Simulation summary

crystal, space group, case, theory, volume per atom [Å3/atom], lab value
B2 TiRh, Pm-3m, -, PET-OMAD-S (machine-learned potential), 14.4, TiRh (P4/mmm): volume = 14.95 Å³/atom (diffraction)
B2 FeCo, -, -, MACE-MPA-0 (machine-learned potential), 11.7, volume = 11.66 Å³/atom (diffraction)
cubic BaCl2, Fm-3m, +1.5% uniaxial strain along [001], GGA-PBEsol, 31.8, unstrained BaCl2 (Fm-3m): volume = 32.95 Å³/atom (diffraction)
Hf3Al3C5, P63/mmc, at 5 GPa, PET-OMAD-S (machine-learned potential), 11.5, -
CsSrI3, "Pm-3m, cubic", -, SevenNet-0+D3(BJ) (machine-learned potential), 51.6, -
CoIr2Si6, P-3m1, -1% uniaxial strain along [1-100], PET-MAD-S 1.6 (machine-learned potential), 14.4, -
CuTa, "Pm-3m, cubic", -, revPBE, 15.5, -
Ga3AlAs4, "Cm, monoclinic", -, GGA-PBEsol, 23.0, -
NiCrO4, "Cmcm, orthorhombic", -, GGA-PBE, 11.7, volume = 11.57 Å³/atom (diffraction)
HfNbN2, "P-6m2, hexagonal", -, PET-OMat-S (machine-learned potential), 11.3, -
SnGeSi2O8, P1, +1.6% uniaxial strain along [001], PET-OMat-S (machine-learned potential), 17.8, -
Ag2ClBr, "P3m1, trigonal", -, PET-OMat-S (machine-learned potential), 29.5, -
BaMnSb2, "I4/mmm, tetragonal", +1% biaxial strain in the (001) plane, MACE-MPA-0 (machine-learned potential), 31.1, unstrained BaMnSb2 (I4/mmm): volume = 31.22 Å³/atom (diffraction)
Si2CO6, "C2, monoclinic", -1% biaxial strain in the (001) plane, PET-OMat-S (machine-learned potential), 10.5, -
TiNbN2, Imma, -, GGA-PBE, 10.4, -
RuFe3Si4, R3, -1% biaxial strain in the (0001) plane, GGA-PBE, 11.5, -
YFeNi4Se8, "F-43m, cubic", at 4.5 GPa, GGA-PBE, 19.6, -
K4Cl3Br, "Pmmm, orthorhombic", -, DFT-LDA, 25.2, -
ZrVSiGe, "Pmm2, orthorhombic", at 2.5 GPa, GGA-PBEsol, 15.7, -
rutile SnO2, -, +0.8% biaxial strain in the (001) plane, revTPSS, 12.4, unstrained SnO2 (P42/mnm): volume = 11.92 Å³/atom (diffraction)
WMoAl10, P312, -, EAM (force field), 17.0, -
Mg3GeO4, "Cmmm, orthorhombic", -, MACE-MPA-0 (machine-learned potential), 10.8, -
Cu3Au-type PdAu3, -, -, MACE-MPA-0 (machine-learned potential), 17.3, -
NbTiSiGe, Pmmm, -, GGA-PBE, 16.0, -
Hf4TiC5, "Immm, orthorhombic", +1.6% biaxial strain in the (100) plane, GGA-PBEsol, 12.1, -
Al4NPSb2, R3m, at 1 GPa, PET-OMat-S (machine-learned potential), 21.9, -
ZrS2, P-3m1, -, DFT-LDA, 20.9, -
Pb2SSe, "Amm2, orthorhombic", -, rev-vdW-DF2, 27.4, -
1T-HfS2, "P-3m1, trigonal", -1.5% biaxial strain in the (0001) plane, DFT-LDA, 20.3, -
Sr2NiTaO6, "Fm-3m, cubic", -, PBE+U, 12.7, -
ZrWO2, "P-6, hexagonal", -, GGA-PBE, 12.1, -
gamma-Li3AsO4, Pnma, +1.5% biaxial strain in the (001) plane, SevenNet-0+D3(BJ) (machine-learned potential), 11.0, -